DFT results

Q: What does DFT-PBEsol give for SrInSnH [P3m1, trigonal] (remark: without LO-TO splitting)?
A: The highest optical phonon frequency at Γ is 1084 cm^-1.

Task: estimate the PET-MAD-S 1.6 (machine-learned potential) result for In2GaAlSb3As [P1, triclinic] (+2% (001) biaxial strain, out-of-plane dimension fixed) (remark: without LO-TO splitting).
Answer: highest optical phonon frequency at Γ 306 cm^-1

Q: What does vdW-DF3-opt2 give for TlF [P4/nmm, tetragonal]?
A: The volume is 21.3 Å³ per atom.
In experiments on it, the volume is 21.91 Å³/atom (diffraction).

Task: estimate the DFT-r2SCAN result for Ti3InC [Cmmm, orthorhombic].
Answer: ΔHf -0.61 eV per atom

Q: What does HISS give for Cu3O [P-31m, trigonal] (remark: without LO-TO splitting)?
A: The highest optical phonon frequency at Γ is 458 cm^-1.

Q: What does DFT-PBEsol give for ScAgSe2 [P3m1, trigonal]?
A: The single-crystal elastic constant C13 is 57.15 GPa, the single-crystal elastic constant C33 is 106.9 GPa, the single-crystal elastic constant C44 is 11.24 GPa, the isotropic Poisson ratio (VRH) is 0.385, the polycrystalline longitudinal elastic wave velocity vl is 4.013 km s⁻¹ and the isotropic aggregate VS is 1.737 km s⁻¹.

Task: estimate the DFT-HSE06 result for NbRhNi4 [F-43m].
Answer: theoretical Eg 0.00 eV

Task: estimate the DFT-HSE06 result for CaHgO2 [P63/mmc].
Answer: electron band mass 0.84 m_e

Task: estimate the PET-MAD-S 1.6 (machine-learned potential) result for RbCs2As [Fm-3m, cubic] (remark: without LO-TO splitting).
Answer: highest optical phonon frequency at Γ 89 cm^-1

Task: estimate the AM05 result for YScCSe [P-3m1].
Answer: volume 17.8 Å³ per atom

Q: What does DFT-PBEsol give for Sr2AuCu [R3m, rhombohedral]?
A: The bulk modulus K is 26 GPa.

Q: What does DFT-r2SCAN give for Ca4AgAu3P4 [Imm2, orthorhombic]?
A: The theoretical density is 6.540 g/cm³, the ⟨dNN⟩ is 2.690 Å, the a-axis lattice constant is 4.279 Å, the lattice constant b is 15.77 Å, the c-axis lattice parameter is 7.399 Å and the average distance between Au and its 3 nearest neighbours is 2.467 Å.

Task: estimate the DFT-PBEsol result for rhombohedral KNbO3 [R3m] (+1.5% uniaxial strain along [1-100], other dimensions held) (remark: without LO-TO splitting).
Answer: highest optical phonon frequency at Γ 568 cm^-1
Measurements on unstrained KNbO3 (R3m) find a highest zone-centre phonon of 600 cm⁻¹ (A1(TO) frequency).

Q: What does MACE-MPA-0 (machine-learned potential) give for ZnCdGa4O8 [C2/m, monoclinic]?
A: The G_VRH is 66.80 GPa, the Hill-averaged Young's modulus is 177.1 GPa, the Γ-point frequency of the computational cell's topmost phonon branch is 646.0 cm^-1, the alloy formation enthalpy from the Imma parent compounds ZnGa2O4 and CdGa2O4 is 9.774 meV per atom, the isotropic Poisson ratio (VRH) is 0.325 and the polycrystalline longitudinal elastic wave velocity vl is 6.483 km s⁻¹.

Q: What does DFT-HSE06 give for ordered Ga0.25Sc0.75N [C2/m, monoclinic]?
A: The Γ-point frequency of the computational cell's topmost phonon branch is 671.0 cm^-1.

Task: estimate the r2SCAN+rVV10 result for SnGeBi2Te5 [R3m, rhombohedral] (+1.6% strain applied along the [1-100] axis).
Answer: E_strained − E_unstrained 1.337 meV per atom and uniaxial stress (tension positive) 0.813 GPa

Task: estimate the HISS result for La6Cd3In [Pmm2, orthorhombic].
Answer: volume 32.5 Å³ per atom

Task: estimate the HSEsol+SOC result for Zr3TiO [Pm-3m].
Answer: lowest zone-centre optic mode frequency (negative when imaginary) 169.8 cm^-1

Q: What does DFT-r2SCAN give for WN [Pm-3m]?
A: The a-axis lattice constant is 4.101 Å, the theoretical density is 14.29 g/cm³ and the ⟨dNN⟩ is 2.050 Å.
Experiment gives WN (phase not stated) a density of 15940 kg/m³.

Task: estimate the PBE0+SOC result for Ba4N2HI [R-3m, rhombohedral].
Answer: volume 27.8 Å³ per atom

Task: estimate the DFT-r2SCAN result for Ta2WMo2C5 [P3m1, trigonal].
Answer: electron-phonon resistivity at 300 K 39.1 μΩ·cm

Task: estimate the DD-RSH-CAM result for InAlB2N4 [Pm, monoclinic].
Answer: theoretical Eg 3.92 eV

Task: estimate the DFT-r2SCAN result for SrAg2PbGe [Imm2, orthorhombic].
Answer: ΔHf -0.28 eV per atom

Task: estimate the HISS result for ScInY2N4 [C2/m] (remark: without LO-TO splitting).
Answer: highest optical phonon frequency at Γ 622 cm^-1

Q: What does DFT-PBEsol give for Ti2Mo2Ru [I4/mmm, tetragonal]?
A: The ΔHf is -0.43 eV per atom.

Task: estimate the DFT-HSE06 result for Ca3AlGa2Si2TaO14 [C2, monoclinic].
Answer: volume 12.2 Å³ per atom

Q: What does DFT-r2SCAN give for GdBr2I [Cmcm, orthorhombic]?
A: The maximum spin magnetic moment on a single atom is 7.006 Bohr magnetons.

Task: estimate the MS1 result for LaPdNiZn [R3m, rhombohedral].
Answer: ΔHf -0.53 eV per atom

Q: What does MACE-MPA-0 (machine-learned potential) give for InAl2BSb4 [P3m1, trigonal]?
A: The bulk modulus K is 53 GPa.

Q: What does MACE-MPA-0 (machine-learned potential) give for PbZn3O4 [P-4m2, tetragonal] (remark: without LO-TO splitting)?
A: The highest optical phonon frequency at Γ is 456 cm^-1.

Task: estimate the DFT-PBEsol result for CsRbAsBr5 [Imm2, orthorhombic].
Answer: one-third of the trace of the high-frequency dielectric tensor 3.566 and long-wavelength index of refraction (isotropic average) 1.888

Task: estimate the PET-MAD-S 1.6 (machine-learned potential) result for K2AgLiTeSe [I212121, orthorhombic].
Answer: volume 28.0 Å³ per atom